Calculated properties

Q: What does r²SCAN+U give for Ba3TiNb2O9 [P-3m1, no. 164]?
A: The magnetic moment per atom is 0.00 μB/atom.

Task: estimate the r²SCAN+U result for Ba3NiTa2O9 [P-3m1, no. 164].
Answer: magnetic moment per atom 0.00 μB/atom

Task: estimate the r²SCAN+U result for Ca2TaVO6 [P21/c].
Answer: magnetic moment per atom 0.00 μB/atom

Q: What does r²SCAN+rVV10 give for monoclinic Fe3Se4 [C2/m, no. 12]?
A: The magnetic moment per atom is 0.00 μB/atom.
When it is measured, the saturation moment per atom is 0.1286 μB (powder, experimental value quoted from Lambert-Andron 1969).